DFT results

Compound & Symmetry & System & lab value & Method & Remark & Result \\
\hline
A15 Nb3Ge & Pm-3n & - & - & r²SCAN & - & net magnetization 0.1 Bohr magnetons per atom \\
GaAs & - & - & formation enthalpy = -71 kJ/mol (298 K) & B3LYP & - & formation energy per atom -0.5 eV atom⁻¹ \\
gamma-Si3N4 & Fd-3m & on the r2SCAN structure & band gap = 4.8 eV (cubic spinel, powder, soft X-ray absorption and emission spectroscopy) & DD-RSH-CAM & - & theoretical band gap 5.4 eV \\
pyrite-type MnSe$_{2}$ & - & - & a = 6.417 Å (pyrite) & r²SCAN & - & lattice constant a 6.406 Å \\
GdAgGe & P-62m & - & volume = 20.92 Å³/atom (diffraction) & HSE06 & - & average volume per atom 21 A^3/atom \\
laurite (RuS$_{2}$) & - & using the r²SCAN-relaxed structure & band gap = 1.4 eV (laurite, approximate value) & r2SCAN0 & - & theoretical band gap 2.6 eV \\
Rb$_{4}$Ge(P$_{2}$Se$_{6}$)$_{2}$ & Pca2$_{1}$ & - & - & vdW-DF-cx & - & formation energy per atom -0.5 eV atom⁻¹ \\
Zr$_{2}$InC MAX phase & P6$_{3}$/mmc & - & - & rVV10 & - & isotropic shear modulus 81.1 GPa; polycrystalline Young's modulus E 198 GPa; ν (polycrystalline) 0.219; C11 243 GPa; C12 61.7 GPa; C13 58.6 GPa \\
Ti2SnC MAX phase & P63/mmc & - & bulk modulus = 152 GPa (211 MAX phase, hexagonal, powder, 300 K, high-pressure synchrotron XRD in DAC) & BLYP & - & K$_{0}$ 118 GPa \\
L12 ZrRh3 & Pm-3m & - & a = 3.927 Å & LAK & - & lattice constant a 3.995 Å \\
SrFe$_{2}$As$_{2}$ & I4/mmm & - & - & LDA & - & formation energy per atom -0.6 eV atom⁻¹ \\
M'-YTaO$_{4}$ & - & - & formation enthalpy = -2067 kJ/mol, or -3.571 eV/atom (M' monoclinic, powder, 298 K, oxide melt solution calorimetry with literature oxide enthalpies) & vdW-DF3-opt2 & - & formation energy per atom -3.5 eV atom⁻¹ \\
zinc-blende AlP & - & using the r²SCAN-relaxed structure & smallest direct gap = 3.63 eV (zincblende, 4 K, optical) & r2SCANh & - & theoretical minimum direct band gap 4.42 eV \\
crednerite CuMnO$_{2}$ & - & - & - & optB86b-vdW & - & formation energy per atom -1.3 eV atom⁻¹ \\
half-Heusler HfCoSb & F-43m & - & - & BLYP & - & K$_{0}$ 123 GPa \\
A-type Pr2O3 & P-3m1 & - & a = 3.857, c = 6.012 Å (hexagonal) & rev-vdW-DF2 & - & lattice constant a 3.887 Å; lattice parameter c 6.061 Å \\
rock-salt PbTe & - & - & bulk modulus = 39 GPa (cubic, 298 K) & revPBE+D3 & - & K$_{0}$ 44 GPa \\
Heusler Co$_{2}$FeGe & - & - & saturation moment per atom = 1.427 μB (polycrystal, 1.8 K, VSM) & PBE+D3 & - & net magnetization 1.4 Bohr magnetons per atom \\
Pd2HfIn & Fm-3m & - & - & MACE-MPA-0 (a learned potential that was trained on PBE), at its own relaxed structure and not DFT's & - & average volume per atom 18 A^3/atom \\
3R-CuFeO$_{2}$ & - & - & - & B3LYP & - & theoretical minimum direct band gap 2.23 eV \\
LiMgVO$_{4}$ & Cmcm & - & a = 5.628, b = 8.612, c = 6.238 Å (293 K, diffraction, on the paper's own axes) & BLYP & - & lattice constant a 5.740 Å; b lattice parameter 8.721 Å; lattice parameter c 6.317 Å \\
marcasite-type FeSe2 & Pnnm & - & bulk modulus = 114.1 GPa (marcasite type (ferroselite), single crystal, 298 K, third-order Birch-Murnaghan fit, pressure derivative fixed at 4.6, X-ray diffraction under pressure) & r2SCAN0 & - & K$_{0}$ 100 GPa \\
CdI2-type MgI$_{2}$ & - & - & - & r2SCAN-L & - & theoretical minimum direct band gap 4.38 eV \\
Ca$_{2}$InNbO$_{6}$ & P2$_{1}$/c & - & Ca(In0.5Nb0.5)O3 (alloy, perovskite): static permittivity = 30 (ceramic, microwave frequency) & GGA-PBEsol & - & static relative permittivity 29 \\
YVO4 & I41/amd & - & refractive index = 2.1 (tetragonal, single crystal, average index), size of the birefringence = 0.2225 (single crystal, at 633 nm, 298 K) & r²SCAN & of the electrons alone, at long wavelengths & optical index n 1.99; birefringence δ 0.189 \\
Tb$_{4}$GaSbS$_{9}$ & Aea2 & using the r²SCAN-relaxed structure & band gap = 2.44 eV (orthorhombic) & DD-RSH-CAM & 4f levels left out & theoretical minimum direct band gap 3.39 eV \\
half-Heusler TiNiSn & F-43m & - & volume = 17.47 Å³/atom (diffraction) & PET-OMATPES (a learned potential that was trained on r2SCAN), at its own relaxed structure and not DFT's & - & average volume per atom 17 A^3/atom \\
Ta & Im-3m & - & longitudinal speed of sound = 4100 m/s (bcc), transverse speed of sound = 2.09 km/s (polycrystal), Debye temperature = 228 K (resistivity) & rev-vdW-DF2 & - & speed of sound for longitudinal waves 4.15 km s⁻¹; transverse acoustic velocity 1.97 km s⁻¹; T$_{Debye}$ 251 K \\
rhombohedral perovskite LaAlO$_{3}$ & - & - & formation enthalpy = -3.7345 eV/atom (perovskite, 298 K) & optB86b-vdW & - & formation energy per atom -3.5 eV atom⁻¹ \\
CrCl3 & C2/m & - & CrCl3 (P3212): volume = 22.60 Å³/atom (diffraction) & r2SCAN0 & - & average volume per atom 24 A^3/atom \\
CsVO3 & Pbcm & - & a = 5.393, b = 12.249, c = 5.786 Å (diffraction, on the paper's own axes) & revPBE+D3 & - & lattice constant a 5.573 Å; b lattice parameter 12.349 Å; lattice parameter c 5.838 Å \\
mullite-type BiMn$_{2}$O$_{5}$ & - & - & - & BEEF-vdW & - & spin magnetic moment μ$_{S}$ on the manganese atom 3.12 μB \\